Simulation summary

At the DFT (PBEsol) level, the (100) face of Rh5Al (space group Cmmm) (11.3 Å film) shows a density of states within about 0.2 eV of the Fermi energy of 1.315 states/eV per atom.
According to hybrid DFT (HSE06), monoclinic ZnMoO4 has a volume per atom of 11 Å³/atom. In the lab, ZnMoO4 (P-1) shows a volume of 14.27 Å³/atom (diffraction).
At the HSE12 level, Pd2ZnSi2 (space group C2/m) shows a calculated VBM–CBM gap of 0.0 eV.
At the DFT-LDA level, a neutral Zn-on-Cd antisite defect in ordered Cd0.5Hg0.25Zn0.25S (space group Pmm2) (32-atom cell, from the pure elements) (remark: doubtful: it includes the strain energy of another functional's geometry) shows an E_form of -0.3 eV.
According to r2SCAN-L, the (001) face of CaZnP (space group C2/m) (6.3 Å film) has a calculated direct band gap of 1.508 eV.
According to DFT (PBEsol), KNaZn3O4 (space group Cm) has a calculated largest eigenvalue gap in the neighborhood of the Fermi level of 1.160 eV and a calculated occupied-unoccupied gap of 1.160 eV.
At the DFT (PBEsol) level, LaLuW2O8 (space group C2) shows a formation energy of -2.7 eV/atom.
At the optPBE-vdW level, a Nb-on-Hf substitution in Hf4AlP (space group I422) (1 in 16) (remark: doubtful: it includes the strain energy of another functional's geometry) shows an energy of substitution of 0.2 eV.